formula & space group & system & theory & volume per atom [Å³ per atom] & lab value \\
\hline
ZnMgSSe & No. 10 & at 6 GPa & DFT (PBEsol) & 16.8 & - \\
CTe$_{2}$ (carbon ditelluride) & No. 136 & - & rVV10 & 34.7 & - \\
NiLaAs & No. 194 & - & rMS-RPBEl & 20.4 & - \\
Cu$_{2}$GeTe$_{3}$ (copper germanium telluride) & No. 8 & - & DFT (r2SCAN) & 27.0 & - \\
C14H24Si2 & C2/m & at 2 GPa & HSE06+D3 & 8.6 & C14H24Si2 (C2/m) at ambient pressure: volume 10.27 Å³/atom (173 K, diffraction) \\
RuNbTi$_{2}$N$_{4}$ & No. 187 & - & HSE03 & 9.9 & - \\
GaPt$_{2}$Fe & No. 139 & +1% uniaxial strain parallel to [001] & WC & 14.1 & - \\
Cd2BiCl & R3m & - & DFT (PBEsol) & 34.0 & - \\
Ru$_{3}$AgNi$_{2}$Pt$_{2}$ & No. 107 & - & HISS & 13.3 & - \\
MoVB$_{2}$ & No. 9 & - & DFT (r2SCAN) & 9.7 & - \\
C$_{12}$H$_{4}$I$_{4}$O$_{2}$S$_{4}$ & No. 2 & - & PET-MAD-S 1.6+D3(BJ) (machine-learned potential) & 17.2 & volume 17.76 Å³/atom (300 K, diffraction) \\
ordered GaAs$_{0.2}$Sb$_{0.8}$ & No. 82 & - & LAK & 29.2 & - \\
Hf$_{3}$Ge$_{2}$ & No. 127 & at 5 GPa & HSE03 & 18.3 & - \\
NbPb$_{2}$N$_{3}$ & No. 15 & - & DFT (r2SCAN) & 18.6 & - \\
In4NPAs2 & P-4m2 & - & SCAN & 23.8 & - \\
In$_{2}$Sc$_{6}$N & No. 225 & -1.5% biaxial strain parallel to (111) & r²SCAN-L & 19.7 & - \\